First-principles data

Compound, Space group, Case, experiment, Functional, Result
Al2 Hf1 O6 Sr1, R32, -, -, GGA-PBEsol, conduction-band effective mass 0.64 m₀
Hf1 S4 W1, P-6m2, -0.8% biaxial strain in the (0001) plane, -, GGA-PBEsol, calculated bandgap energy 0.00 eV
Co4 Eu1 Sn6, I-42m, -, -, PBE+U, max. atomic spin moment ms 6.720 μB
Mg3As2, Pn-3m, -, volume 22.70 Å³/atom (diffraction), SCAN, V/N 23.2 Å3/atom